Simulation summary

NbAu<sub>4</sub>Ag [P4/mmm, tetragonal], V<sub>Au</sub><sup>×</sup> (next to 8 Au and 4 Nb), supercell of 24 atoms by SCAN → density of states within about 0.4 eV of the Fermi level 0.500 states/eV per atom
CaIrP [P2<sub>1</sub>3, cubic] by hybrid DFT (HSE06) → density of states within about 0.4 eV of the Fermi level 0.180 states/eV per atom
RbAgO2 [Cmcm], (100) surface, 11.6 Å film by hybrid DFT (HSE06) → ionization energy 4.92 eV
ZrTiAs2 [R3m], neutral As-on-Zr antisite, 28-atom cell by vdW-DF-cx → density of states within about 0.4 eV of the Fermi level 0.387 states/eV per atom
NbMn<sub>2</sub>S<sub>6</sub> [C2/m, monoclinic], two-dimensional crystal, 2-layer-thick film by PBEsol+DMFT → largest lasting moment of a d shell in the paramagnet 2.724 μB, largest instantaneous moment of a d shell 3.044 μB
GaAlB<sub>2</sub>P<sub>4</sub> [Cm, monoclinic] by optB88-vdW → mean electron effective mass 0.38 m_e
Ti<sub>2</sub>Se<sub>3</sub> [R-3c, rhombohedral] by optPBE-vdW (remark: doubtful: it includes the strain energy of another functional's geometry) → formation energy -1.15 eV/atom
Ba3Sr2Sb3 [P63/mcm] by hybrid DFT (HSE06) → density of states within about 0.4 eV of the Fermi level 0.325 states/eV per atom
KNaTl<sub>2</sub>Br<sub>4</sub> [P2/m, monoclinic] by B3PW91 → calculated widest gap near the Fermi level 4.271 eV, calculated gap between filled and empty levels 4.271 eV
Ca3Au9Sn2 [C2/m], neutral Au vacancy (next to 4 Au and 4 Sn), 28-atom cell by DFT (r2SCAN) → mean outward shift of the defect site's first shell of neighbours -0.105 Å, largest shift of a host atom 0.187 Å
TiIrPdCu(1 1 0) surface [F-43m, cubic], slab thickness = 4.3 Å by DFT (PBEsol) → density of states within about 0.2 eV of the Fermi level 0.623 states/eV per atom
Ba<sub>5</sub>Mg<sub>4</sub>Ga(1 0 1) surface [P4/mmm, tetragonal], slab thickness = 8.1 Å by DFT-LDA (remark: doubtful) → density of states within about 0.2 eV of the Fermi level 1.127 states/eV per atom
Zr<sub>2</sub>IrNi<sub>3</sub>Si<sub>4</sub> [P-4m2, tetragonal], Ta<sub>Zr</sub>, 1 in every 8 substituted by SCAN+rVV10 (remark: doubtful: it includes the strain energy of another functional's geometry) → substitution energy 2.31 eV
Co<sub>2</sub>PtNi<sub>4</sub> [Imm2, orthorhombic] by BEEF-vdW → density of states within about 0.2 eV of the Fermi level 1.157 states/eV per atom, spin polarisation near the Fermi level -72.62 %, largest spin moment on one atom 1.764 μB
Y<sub>3</sub>MoO<sub>6</sub> [R-3, rhombohedral] by hybrid DFT (HSE06) → bulk modulus 162 GPa
bismuth sulfobromide [P2<sub>1</sub>/m, monoclinic], two-dimensional crystal, 3-layer-thick film by HSE06+D3 → calculated band gap 2.23 eV; vs lab value: bulk BiSBr (Pnma): band gap 1.95 eV (experimental value quoted from Springer Materials)
Pd3In [Pm-3m], Pt substituting for In, 12.5% Pt by HSEsol → density of states within about 0.4 eV of the Fermi level 0.495 states/eV per atom
ScPdAuZn [F-43m], (110) surface, 11.3 Å film by DFT (r2SCAN) → mean distance to the nearest neighbour 2.717 Å, distance between the film's outermost nuclei 9.113 Å, shortest distance between two atoms 2.635 Å
Pb4SSe3 [P4/mmm], Cl substituting for Se (site 2 of 2), 1 in 12 by DFT (r2SCAN) → substitution energy -0.20 eV
NbVRu2 [P4/mmm], neutral Nb vacancy, 32-atom cell by HSE12s → density of states within about 0.4 eV of the Fermi level 0.581 states/eV per atom
Ti<sub>3</sub>V<sub>2</sub>Al [Cmmm, orthorhombic] by DFT (r2SCAN) → bulk modulus 134 GPa
LiNaPb<sub>2</sub>BrCl<sub>5</sub> [P1, triclinic] by DFT (PBEsol) → mean electron effective mass 1.03 m_e
Ca2PtPd3Al4 [P-4m2] by DFT (r2SCAN) → lattice constant a 4.348 Å, lattice constant c 9.975 Å
Mg<sub>4</sub>ZnIn<sub>5</sub> [P-1, triclinic], V<sub>In</sub><sup>×</sup> (next to 4 In, 7 Mg and 1 Zn), supercell of 30 atoms by DFT (r2SCAN) → mean outward shift of the defect site's first shell of neighbours -0.072 Å, largest shift of a host atom 0.343 Å